HSE06 hybrid DFT run on orthorhombic Ti3Ag5 (Amm2, orthorhombic) finished: bulk modulus = 89 GPa
SevenNet-l3i5 (machine-learned potential) run on Sc4Pt3 (R-3m) finished: bulk modulus = 83 GPa
rVV10+SOC run on MgTlSbCl6 (P312) (remark: doubtful: it relaxed to a cell whose proportions differ from the given one's by over 8%) finished: bulk modulus = 21 GPa
r2SCAN meta-GGA run on InVO4 (Cmcm) finished: bulk modulus = 88 GPa; vs measured: bulk modulus = 69 GPa (powder, synchrotron X-ray diffraction in a diamond-anvil cell)
PET-OMat-S (machine-learned potential) run on tetragonal Ni5Cd (P4/mmm, tetragonal) finished: bulk modulus = 160 GPa
MACE-MPA-0 (machine-learned potential) run on Pt2AuZn3 (P4/mmm) finished: bulk modulus = 147 GPa
DFT (PBEsol) run on tetragonal NbMo5W2 (P-4m2, tetragonal) finished: bulk modulus = 273 GPa
DFT (PBEsol) run on monoclinic Sc6As3Te2Se (C2/m, monoclinic) finished: bulk modulus = 83 GPa